{"formula": "YZnAsO", "sg": "P4/nmm, #129", "xc": "HSE06", "calculated least direct gap [eV]": 1.81, "density [g/cm³]": 5.89, "energy above competing phases [meV/atom]": -15, "expt.": "band gap = 1.9 eV (optical)"}
{"formula": "K2GeAs2", "sg": "Ibam", "xc": "HSE06", "calculated least direct gap [eV]": 1.72, "density [g/cm³]": 3.20, "energy above competing phases [meV/atom]": -33}
{"formula": "Sr2CuO3", "sg": "Immm", "xc": "r²SCAN+U", "density [g/cm³]": 5.47, "energy above competing phases [meV/atom]": -30}
{"formula": "zirconium aluminum carbide Zr4AlC3", "sg": "P63/mmc, #194", "xc": "r²SCAN", "formation energy [eV per atom]": -0.89}
{"formula": "AgBSeS", "sg": "Cc, #9", "xc": "r²SCAN", "density [g/cm³]": 5.45, "energy above competing phases [meV/atom]": 75, "cohesive energy [eV/atom]": 3.86}
{"formula": "Ca2Mg2As2O", "sg": "I4/mmm", "xc": "r²SCAN", "formation energy [eV per atom]": -1.75}
{"formula": "Cu2HgGeTeS3", "sg": "Cm, #8", "case": "(010) slab", "xc": "r²SCAN", "surface energy [J/m²]": 0.40}
{"formula": "USi3 (uranium trisilicide)", "sg": "Pm-3m, #221", "case": "(221) slab", "xc": "r²SCAN", "surface energy [J/m²]": 1.43}
{"formula": "intermetallic DyMn6Sn6", "sg": "P6/mmm, #191", "xc": "r²SCAN", "density [g/cm³]": 7.97, "energy above competing phases [meV/atom]": 4, "states at Fermi level [per eV per atom]": 0.53}
{"formula": "4H-SnS2", "sg": "P63mc", "xc": "the Bethe-Salpeter equation for an X-ray absorption spectrum (on r²SCAN's bands)", "cross-section at the first peak of the S K edge by the Bethe-Salpeter equation [Mb]": 0.26}
{"formula": "intermetallic Ti3Mo13", "sg": "C2/m, #12", "xc": "r²SCAN+rVV10", "ratio of the second-greatest to the greatest of the three principal plasma energies": 0.91, "share of sunlight that a flat surface absorbs [%]": 33, "transmittance of daylight through a film 10 nm thick [%]": 14, "plasmonic quality −ε1/ε2 at 633 nm": 0.06, "reflectance at 633 nm [%]": 61, "contrast of the reflectance between polarisations at 633 nm [points]": 2}
{"formula": "HfTaRe", "sg": "Imma", "xc": "r²SCAN", "width of the hyperbolic range of photon energy [eV]": 0.00, "chroma C*": 1, "lightness L*": 81.9, "redness a*": -1, "yellowness b*": -1, "least plasma energy over polarisations [eV]": 3.89}